First-principles data

We ran HSE06 on bismuth tetroxide (space group C2/c) and found that its calculated least direct gap is 2.35 eV, its calculated band gap with spin-orbit coupling is 2.22 eV, its density is 8.95 g/cm³ and its energy above competing phases is 28 meV/atom. In experiments on BiO2 (C2/c), the optical gap is 2.0 eV (monoclinic, powder, UV-Vis diffuse reflectance) and the optical gap is 2.0 eV (at an unstated temperature).
We ran r2SCAN on the Ti4Nb3Mo2(2 2 -1) surface (space group P-1) and found that its surface energy is 2.2 J/m2.
We ran HSE06 on MgHg4Te5 (space group I-4) and found that its calculated least direct gap is 0.57 eV.
We ran r2SCAN on Ag3GeO4 (space group P-43n) and found that its net magnetic moment is 0.1 μB/atom.
We ran r2SCAN+D4 on thorium nitride iodide (space group R-3m) and found that its formation energy is -2.0 eV/atom.
When tetragonal spinel trimanganese tetroxide is calculated with r2SCAN+U (on a learned potential's structures, which DFT didn't relax again where its forces were small, with any size correction from that potential's own relaxations), the migration barrier for interstitial H in all three directions is 0.561 eV.
When the Pb3SnTe4(1 1 0) surface (space group P4/mmm) is calculated with HSE06, as a correction to r2SCAN+rVV10 (remark: about 1.0 eV more on a face of like energy), the ionisation energy by HSE06 is 4.26 eV and the electron affinity by HSE06 at the most stable face is 3.62 eV.
We ran r2SCAN+rVV10 on TiTaTe4 (space group P-3m1) and found that its shear modulus is 23 GPa and its Young's modulus is 55 GPa.
We ran r2SCAN on CaCr4C4 (space group I4/m) and found that its volume is 11 Å³/atom.
We ran r2SCAN on the K4Hf5O12(10-11) surface (space group P-3m1) (remark: about 0.7 eV more on a face of like energy) and found that its semilocal ionisation energy is 5.08 eV and its semilocal electron affinity is 1.28 eV.
When the L12 FeNi3(1 1 1) surface (space group Pm-3m) (slab: large) is calculated with learned potential, on a structure that it relaxed and DFT didn't, the adsorption energy of F by a learned potential, on a structure that it relaxed and DFT didn't is -0.473 eV.
We ran r2SCAN on Zr6CN3 (space group R3) (remark: 59% if the elements aren't told apart) and found that its share of the equilibrium shape on its main form of face is 30 %.